GGA-PBEsol gives Mg2ScAl3O8 (R-3m) (remark: doubtful) a hole mass (harmonic mean over directions) of 1.829 m_e. GGA-PBEsol gives SnGe4C (I-4m2) (-0.75% biaxial strain in the (001) plane) an energy relative to the unstrained cell of 0.887 meV/atom and a mean in-plane stress, positive in tension of -0.863 GPa. HISS gives Ta4W5 (P-3m1) a density of states within about 0.2 eV of the Fermi level of 0.503 states/eV per atom. GGA-PBEsol predicts that MgZr2In (Cmmm) has a density of states within about 0.4 eV of the Fermi level of 0.823 states/eV per atom. r²SCAN predicts that scheelite-type LuVO₄ (+1.2% equibiaxial strain in (110)) has a lowest optical phonon at the zone centre (negative if imaginary) of 107.7 cm⁻¹, a mean electronic relative permittivity of 4.804 and a long-wavelength refractive index (mean over directions) of 2.192. r²SCAN predicts that PbYAgS₂Se (Cmcm) (fixed BaYAgS₂Se cell) (remark: without LO-TO splitting) has a top optical phonon of 262 cm-1. GGA-PBEsol predicts that rhombohedral BaTiO₃ (P = 8 GPa) has a shear modulus (Hill average) of 97.88 GPa, a Young's modulus (Hill average) of 249.8 GPa, an elastic constant C11 of 350.3 GPa, an elastic constant C12 of 121.0 GPa and an elastic constant C13 of 94.14 GPa. When BaTiO3 (P4mm) at ambient pressure is measured, the Young's modulus is 110 GPa. When BaTiO3 (tetragonal, P4mm) at ambient pressure is measured, the shear modulus is 67 GPa (293 K, polycrystal average from single-crystal data). r²SCAN gives ScSi₂ (P2₁/m) (fixed TiSi₂ cell) a mean distance to the nearest neighbour of 2.478 Å and a mean distance from the Sc site to its 10 nearest neighbours of 2.658 Å. r²SCAN predicts that ScAl₂CNO (R3̄m) (under uniaxial strain of +3% in the [112̄0] direction, other dimensions fixed) has a mean distance to the nearest neighbour of 1.975 Å, a shortest distance from O to its first shell of neighbours of 1.860 Å and a longest distance from O to its first shell of neighbours of 1.860 Å. PET-OMAD-S (machine-learned potential) predicts that TiMoN (Pmn2₁) (remark: without LO-TO splitting) has a top optical phonon of 601 cm-1. GGA-PBEsol predicts that CaNbNO2 (I4cm) (on the lattice of SrNbNO2) has a highest zone-centre vibration of the computed cell of 888.5 cm⁻¹. r²SCAN predicts that SnSe3 (P4/mmm) (remark: without LO-TO splitting) has a top optical phonon of 171 cm-1. r²SCAN predicts that Ti₂Pd₃ (C2/m) has a lowest optical phonon at the zone centre (negative if imaginary) of 117.5 cm⁻¹. DFT-LDA gives Li₃MoSe₃F₃ (R3) (remark: doubtful: it includes the strain energy of another functional's geometry) an energy of formation of -1.7 eV/atom. vdW-DF-cx predicts that Pb₆SSeTe₄ (P3m1) has a hole mass (harmonic mean over directions) of 0.155 m_e. PET-OMat-S (machine-learned potential) gives Ag₂Cu₃ (C2/m) a highest zone-centre vibration of the computed cell of 233.7 cm⁻¹. HSE predicts that VIrCo (P63/mmc) (+1.5% biaxial strain in the (0001) plane) has a volume of 12 Å³/atom. r²SCAN predicts that ScInSe3 (P21/m) has a static permittivity of 11. vdW-DF-cx predicts that SnCu (R3̄m) has a density of states within about 0.2 eV of the Fermi level of 0.360 states/eV per atom, a mean Fermi velocity of 12.43 10⁵ m/s and an energy relative to the P63/mmc structure of 161.0 meV/atom. MS0 predicts that CsSnBr₃ (R3̄c) has an energy of formation of -1.4 eV/atom. PET-MAD-S 1.6 (machine-learned potential) predicts that TaNi5 (F-43m) (+2.4% uniaxial strain along [111], other dimensions held) has an energy relative to the unstrained cell of 7.753 meV/atom and a uniaxial stress, positive in tension of 8.707 GPa. r²SCAN+SOC predicts that SnGe₂ (P3̄m1) (-0.5% equibiaxial strain in (0001)) has a volume of 27 Å³/atom. HSE predicts that SrLi₄P₂ (R3̄m) has an energy of formation of -0.9 eV/atom. PBEsol+D3(BJ) predicts that In₄AsBi₃ (Pmm2) (remark: doubtful: it includes the strain energy of another functional's geometry) has an energy of formation of 0.1 eV/atom. GGA-PBEsol gives EuOH (R3̄m) a lattice constant a of 3.817 Å, a lattice constant c of 18.80 Å, a density of 7.097 g/cm³, a mean distance to the nearest neighbour of 2.300 Å, a shortest distance from O to its first shell of neighbours of 2.269 Å and a longest distance from O to its first shell of neighbours of 2.343 Å. r²SCAN+D4 predicts that Zn₂In₃GaO₈ (R3̄m) has a calculated smallest direct gap of 2.130 eV. BEEF-vdW predicts that CrS (P6₃/mmc) (remark: not the ground state) has a volume of 16 Å³/atom. Experiment gives it a volume of 14.81 Å³/atom (diffraction). GGA-PBEsol gives Ga₂AlBP₄ (P3m1) (-1.5% equibiaxial strain in (101̄0)) an energy relative to the unstrained cell of 5.604 meV/atom and a mean in-plane stress, positive in tension of -3.380 GPa. r²SCAN gives Ti₂V₃Pd (R3̄m) (fixed Ti₂V₃Ni cell) a lowest optical phonon at the zone centre (negative if imaginary) of 160.1 cm⁻¹. LDA+SOC predicts that NbWV4 (F-43m) (on the lattice of MnWV4) has a density of states within about 0.2 eV of the Fermi level of 0.607 states/eV per atom. BEEF-vdW gives Lu2NO (R-3m) a volume of 13 Å³/atom. GGA-PBEsol predicts that V₂In₃ (C2/m) has an elastic Debye temperature of 282.9 K.